Eu2(CO3)2(C2O4)·2H2O (Amm2): theory against experiment

Volume. Calculations give 13.41 Å³/atom with DFT (r2SCAN). Measurements give 13.10 Å³/atom (101 K, diffraction).